Crystal, Space group, Case, Theory, Average volume per atom [Å^3/atom], experimental value
Na3SbSe4, "P-43m, cubic", -, r2SCAN+rVV10, 32.2, Na3SbSe4 (I-43m): volume 26.38 Å³/atom (diffraction)
Na5BrCl4, "I4/m, tetragonal", -, PBE, 24.0, -
ullmannite NiSbS, -, -, PBE, 17.6, volume 17.41 Å³/atom (diffraction)
orthoferrite SmFeO3, "Pnma, orthorhombic", -, r2SCAN, 11.6, "volume 11.64 Å³/atom (296 K, diffraction)"
tetragonal Nb4N3, -, -, r2SCAN+rVV10, 11.8, -
As2S3, "R3c, rhombohedral", -, vdW-DF-cx, 24.6, As2S3 (P21/c): volume 23.14 Å³/atom (diffraction)
potassium manganese vanadium oxide K2Mn2V9O17, "P1, triclinic", -, r2SCANh, 12.1, -
Cd2PdO4, Pbam, -, r2SCAN, 12.1, -
Al2(CN2)3, "R-3c, rhombohedral", -, r2SCAN, 10.6, -
BaMn4GeSe3, "Amm2, orthorhombic", -, r2SCAN, 28.6, -
Li3Sb5O13, R3, -, r2SCAN, 12.9, -
NaMnGe2O6, "C2/c, monoclinic", -, PBEsol, 11.6, -
Rb3Fe4Cl12, R-3, -, r2SCAN+U+rVV10, 24.9, -
Li2CaSiO4, "I-42m, tetragonal", -, r2SCAN, 10.2, volume 10.33 Å³/atom (diffraction)
ZrPSe, Immm, -, r2SCAN, 20.5, -
copper beryllium palladium sulfide CuBePdS3, "P4_2mc, tetragonal", -, r2SCAN, 16.8, -
Cs2AgAuBr6, I4/mmm, -, HSEsol, 33.5, -
nickel indium selenide Ni3In2Se2, "R-3m, rhombohedral", -, r2SCAN, 17.1, -
Hg2AuTe2I, "C2, monoclinic", -, r2SCAN+rVV10, 39.8, -
InSiSe3, "C2/m, monoclinic", -, r2SCAN+rVV10, 25.1, -
chromium phosphide Cr2P, "P-62m, hexagonal", spin-restricted, r2SCAN, 11.3, Cr2P (Imm2): volume 12.10 Å³/atom (diffraction)
mercury iron sulfide HgFeS2, "I-42d, tetragonal", -, r2SCAN, 22.3, -
Cl2·H2O, "P2_1, monoclinic", -, r2SCAN+D4, 17.2, -
Sr(OH)2·H2O, "Imm2, orthorhombic", -, r2SCAN+rVV10, 9.0, -